{"compound": "soda niter (NaNO3)", "method": "strained cells' stresses (r2SCAN+rVV10)", "longitudinal modulus, as AMSET was given it [GPa]": 59}
{"compound": "CuAu-ordered Ga2SbAs", "method": "r2SCAN+rVV10", "net magnetic moment [μB per atom]": 0.00}
{"compound": "Pm4HgS2", "space_group": "Cmcm", "method": "r2SCAN+rVV10", "formation energy [eV per atom]": -1.54}
{"compound": "orthorhombic GeS2", "space_group": "Fdd2", "method": "r2SCAN+rVV10, without spin-orbit coupling, over all directions", "mean electron effective mass [electron masses]": 1.87}
{"compound": "CaSn2O3", "space_group": "Pnma", "method": "HSE06", "calculated least direct gap [eV]": 1.96}
{"compound": "chalcopyrite ZnSnP2", "space_group": "I-42d", "method": "DD-RSH-CAM with spin-orbit coupling", "calculated excess of the least direct gap over the band gap by DD-RSH-CAM [eV]": 0.00}
{"compound": "YHf2Co9", "space_group": "R-3m", "method": "phonons alone in PBEsol, with the spins held in order, at 300 K", "phonon-limited mean free path of electrons at 300 K [nm]": 5.4, "phonon-limited resistivity at 300 K [μΩ cm]": 63.28}
{"compound": "Cu3O2", "space_group": "R-3m", "method": "r2SCAN", "formation energy [eV per atom]": -0.49}
{"compound": "kesterite Ag2ZnSiS4", "method": "perturbation theory (r2SCAN)", "electronic permittivity, as AMSET was given it": 5.9}
{"compound": "DyGaO3", "space_group": "Pnma", "method": "PBEsol, with HSE06's band energies", "acoustic phonons' share of the electrons' resistance, to the nearest 5% [%]": 0.00, "momentum relaxation time of electrons [fs]": 29, "electron mobility from full matrix elements, along the best axis [cm²/(V s)]": 130, "size of the Seebeck coefficient with 10¹⁸ electrons per cm³, by that model [μV/K]": 330, "electrons' density-of-states mass on HSE06's bands [mₑ]": 0.42, "weighted electron mobility, the mobility times the density-of-states mass to the power 3/2 [cm²/(V s)]": 32}
{"compound": "NiMnO2F2", "space_group": "Cmmm", "method": "r2SCAN+U", "density [g/cm³]": 5.02, "energy above competing phases [meV/atom]": 104}
{"compound": "Cu2Al", "space_group": "I4/mmm", "method": "r2SCAN", "density [g/cm³]": 6.96, "energy above competing phases [meV/atom]": 10, "cohesive energy [eV/atom]": 4.02, "states at Fermi level [per eV per atom]": 0.22}
{"compound": "Dy2Ni2Sn", "space_group": "P4/mbm", "method": "r2SCAN", "remark": "4f moments left out", "net magnetic moment [μB per atom]": 0.00}
{"compound": "AgCd2AlTe4", "space_group": "I-42m", "method": "Boltzmann equation in r2SCAN", "share of the lattice thermal conductivity that is tunnelling between modes in r2SCAN at 300 K [%]": 3.54, "ratio of the best direction's lattice thermal conductivity to the worst's at 300 K by the Boltzmann equation in r2SCAN": 1.02, "lattice thermal conductivity in its worst direction at 300 K by the Boltzmann equation in r2SCAN [W/(m K)]": 2.30, "mean width of the phonons, as a share of their frequency, in r2SCAN at 300 K [%]": 2.5, "mean lattice thermal conductivity at 300 K by the Boltzmann equation in r2SCAN [W/(m K)]": 2.32}
{"compound": "HfZrO(10-2) surface", "space_group": "P21/c", "method": "r2SCAN", "surface energy [J/m²]": 1.91}
{"compound": "Cu2GaAlS4", "space_group": "I-4", "system": "temperature: 300, mass of: Al, mass: 10.8", "method": "Boltzmann equation in r2SCAN, with Al's mass set to 10.8", "share of the lattice thermal conductivity that is tunnelling between modes at 300 K by the Boltzmann equation in r2SCAN, with one element's mass changed [%]": 2.00, "share of the heat-carrying phonons' scattering that is by four-phonon collisions at 300 K by the Boltzmann equation in r2SCAN, with one element's mass changed [%]": 12.0, "free path beyond which half of the heat is carried at 300 K by the Boltzmann equation in r2SCAN, with one element's mass changed [nm]": 247.1, "lattice thermal conductivity along a at 300 K by the Boltzmann equation in r2SCAN, with one element's mass changed [W/(m K)]": 7.37, "lattice thermal conductivity along b at 300 K by the Boltzmann equation in r2SCAN, with one element's mass changed [W/(m K)]": 7.37, "lattice thermal conductivity along c at 300 K by the Boltzmann equation in r2SCAN, with one element's mass changed [W/(m K)]": 7.05}
{"compound": "CaTi2O5", "space_group": "Pmmn", "method": "HSE06", "formation energy [eV per atom]": -3.25}
{"compound": "SrTh2Te5", "space_group": "P21/c", "method": "r2SCAN+rVV10", "formation energy [eV per atom]": -1.59}
{"compound": "Rb2Mg2Te3", "space_group": "C2/c", "method": "r2SCAN+rVV10", "lattice thermal conductivity along a at 300 K by the Boltzmann equation in r2SCAN [W/(m K)]": 0.49, "lattice thermal conductivity along b at 300 K by the Boltzmann equation in r2SCAN [W/(m K)]": 0.64, "lattice thermal conductivity along c at 300 K by the Boltzmann equation in r2SCAN [W/(m K)]": 0.53, "free path beyond which half of the heat is carried at 300 K by the Boltzmann equation in r2SCAN [nm]": 11.3, "mean lattice thermal conductivity with one isotope of each element at 300 K by the Boltzmann equation in r2SCAN [W/(m K)]": 0.55, "share of the heat-carrying phonons' scattering that is by four-phonon collisions at 300 K by the Boltzmann equation in r2SCAN [%]": 20.8}
{"compound": "CuBeGaSe3", "space_group": "I-42d", "method": "r2SCAN", "net magnetic moment [μB per atom]": 0.00}
{"compound": "FeSiB", "space_group": "C2/m", "method": "r2SCAN, Reuss's bound at 300 K", "Reuss bulk modulus at 300 K by r2SCAN [GPa]": 201.0}
{"compound": "La10MgTi7O30", "space_group": "P3", "method": "HSE06", "volume [Å³ per atom]": 12.3}
{"compound": "Cu2HgGeTe2S2", "space_group": "C2", "method": "r2SCAN", "free path beyond which half of the heat is carried at 300 K by the Boltzmann equation in r2SCAN [nm]": 52.0, "share of the heat-carrying phonons' scattering that is by four-phonon collisions at 300 K by the Boltzmann equation in r2SCAN [%]": 22.0}
{"compound": "Li11TiSb5", "space_group": "Cm", "method": "r2SCAN", "volume [Å³ per atom]": 20.4}
{"compound": "GeSiS4", "space_group": "I-4", "method": "strained cells' levels (r2SCAN, without spin-orbit coupling)", "holes' deformation potential [eV]": 1.0}
{"compound": "tetragonal Sr2CaWO6", "method": "r2SCAN", "volume [Å³ per atom]": 13.8, "experimental value": "Sr2CaWO6 (P21/c): volume 13.84 Å³/atom (293 K, diffraction)"}
{"compound": "Ta7W5", "space_group": "Cmmm", "method": "Eliashberg theory (on r2SCAN's linear response, with PBEsol's spin-orbit correction)", "product of λ and the phonons' mean square energy in r2SCAN, with any correction for spin-orbit coupling [meV²]": 133, "logarithmic mean energy of the phonons that couple [meV]": 14.9}
{"compound": "NiGeTeO6", "space_group": "P312", "system": "start: r²SCAN", "method": "DFT (r2SCAN)", "band gap of the r2SCAN run from which G0W0 starts [eV]": 2.36}
{"compound": "Nb2CrB2", "space_group": "P4/mbm", "method": "r2SCAN", "shear modulus [GPa]": 201, "Young's modulus [GPa]": 483}
{"compound": "RbPtAg", "space_group": "Pc", "method": "HSE06, intrinsic part, bands filled at 300 K", "spin Hall conductivity in HSE06 [ħ/e S/cm]": 391, "spin Hall conductivity in HSE06 with the spin along its own flow [ħ/e S/cm]": 680}
{"compound": "Na2HgSnS4", "space_group": "I-4", "method": "HSEsol", "calculated band gap [eV]": 2.59}
{"compound": "CdGaSbS", "space_group": "R3m", "method": "AMSET without the carriers' screening of phonons (r2SCAN's bands fitted to HSE06's, with spin-orbit coupling)", "share of polar phonons in the pure crystal's scattering of electrons at 900 K [%]": 95, "ratio of the best axis's peak power factor with electrons at 900 K by AMSET to the worst axis's at that doping": 1.5, "peak power factor with electrons at 900 K by AMSET along the best axis [μW/(cm K²)]": 11.1, "conductivity with 10¹⁹ electrons per cm³ at 900 K by AMSET [S/cm]": 166, "mobility with 10¹⁹ electrons per cm³ at 900 K by AMSET [cm²/(V s)]": 104}